Simulation summary

We ran r2SCAN on C$_{7}$CaCo$_{7}$Y$_{6}$ (P4$_{2}$/mmc) and found that its volume is 15.4 Å³ per atom. When Cu$_{3}$O$_{3}$Pd (P4$_{1}$22) is calculated with r2SCAN+U+rVV10, the volume is 12.4 Å³ per atom. When Fe7Ta3O18 (P312) is calculated with r2SCAN, the volume is 12.0 Å³ per atom. We ran r2SCAN on germanium(IV) nitride (Ge$_{3}$N$_{4}$) (P$\bar{4}$3m) and found that its volume is 11.7 Å³ per atom. We ran r2SCAN on CsORb (R$\bar{3}$m) and found that its volume is 31.5 Å³ per atom. When Sr2ErRuO6 (P21/c) is measured, the volume is 13.48 Å³/atom (diffraction). When double perovskite Sr2ErRuO6 is calculated with r2SCAN, the volume is 13.5 Å³ per atom. We ran r2SCAN on Ti3Si4 (Cmcm) and found that its volume is 14.6 Å³ per atom. When AlN$_{4}$TaTi (I2$_{1}$2$_{1}$2$_{1}$) is calculated with r2SCAN, the volume is 10.9 Å³ per atom.